First-principles data

## alpha-cristobalite SiO2, uniaxial [001] strain of +3%
PET-OMat-S (machine-learned potential) results
volume: 15.9 Å³/atom
experiment: unstrained SiO2 (P41212): volume = 14.27 Å³/atom (296 K, diffraction)

## Ca5NbO6 (C2/m)
DFT (r2SCAN) results
volume: 13.0 Å³/atom

## PtCu (Pm-3m, no. 221)
WC results
volume: 13.3 Å³/atom

## LaTaSi3 (P63/mmc)
DFT (PBEsol) results
volume: 18.9 Å³/atom